First-principles data

GaMnPt [P-6m2] by r²SCAN -> atomic volume 15.3 Å³/atom [expt.: GaMnPt (P63/mmc): volume = 15.08 Å³/atom (diffraction)]
CsCuPuTe₃ [Cmcm] by r²SCAN+rVV10 -> atomic volume 34.6 Å³/atom
NaLiGe2Br6 [C2/c] by r²SCAN+rVV10 -> atomic volume 29.2 Å³/atom
C₃Ca₃Se [Cmmm] by r²SCAN -> atomic volume 21.0 Å³/atom
Co₂Rb₄S₅ [P-1] by r²SCAN+rVV10 -> atomic volume 27.5 Å³/atom
Tl2AuAsSe4 [C2] by r²SCAN+rVV10 -> atomic volume 28.5 Å³/atom
Rb₃SbSe₄ [I-43m] by r²SCAN+rVV10 -> atomic volume 34.7 Å³/atom
Ta5Tc3 [P4/mmm] by r²SCAN -> atomic volume 16.5 Å³/atom
CoCuRbSe₃ [P2₁/m] by r²SCAN -> atomic volume 22.8 Å³/atom
AgPd₃Si₄Y₂ [P-4m2] by r²SCAN -> atomic volume 17.4 Å³/atom
MgRh₄Ti₃ [R-3m] by r²SCAN -> atomic volume 14.7 Å³/atom
Fe2Ti3W(PO4)6 [P1] by r²SCAN+U -> atomic volume 12.5 Å³/atom
Co₁₅V₂Y₂ [R-3m] by r²SCAN -> atomic volume 12.8 Å³/atom
PdAu5Ga4 [C2/m] by r²SCAN -> atomic volume 18.1 Å³/atom
SSi₃Th₄ [I4/mmm] by r²SCAN -> atomic volume 26.8 Å³/atom
La₄MnZn [C2/m] by r²SCAN -> atomic volume 30.3 Å³/atom
Ce3NiSi3 [Imm2] by r²SCAN -> atomic volume 22.0 Å³/atom
Na₃Pu₂S₆Ti [C2/m] by r²SCAN -> atomic volume 22.1 Å³/atom
Ca₃Fe₂Mn₆O₂₄Sr₅ [Pm] by r²SCAN+U -> atomic volume 10.9 Å³/atom
AlAuCuZn [F-43m] by r²SCAN -> atomic volume 14.3 Å³/atom
Cl₇PaRb₂ [C2/c] by r²SCAN+rVV10 -> atomic volume 28.5 Å³/atom
InKSe₃Zn [P2₁/m] by r²SCAN+rVV10 -> atomic volume 26.9 Å³/atom
Ta₃Ti [P4/mmm] by r²SCAN -> atomic volume 17.8 Å³/atom
PdPtSr [Imma] by r²SCAN -> atomic volume 20.0 Å³/atom
IrMgPdZr [F-43m] by r²SCAN -> atomic volume 16.8 Å³/atom
Rb2Zr(IO3)6 [R-3] by r²SCAN -> atomic volume 16.8 Å³/atom [expt.: volume = 16.42 Å³/atom (diffraction)]
InPdTi₂ [P4/mmm] by r²SCAN -> atomic volume 17.4 Å³/atom
Al₃Pt₄Zr₂ [Cmce] by r²SCAN -> atomic volume 16.6 Å³/atom
AgS₈Ta₄ [P6₃/mmc] by r²SCAN -> atomic volume 20.0 Å³/atom
Cs₃La₂PuTe₆ [C2/m] by r²SCAN+rVV10 -> atomic volume 42.2 Å³/atom
V13Mo3 [Amm2] by r²SCAN -> atomic volume 13.7 Å³/atom
MoTiV₄ [F-43m] by r²SCAN -> atomic volume 14.3 Å³/atom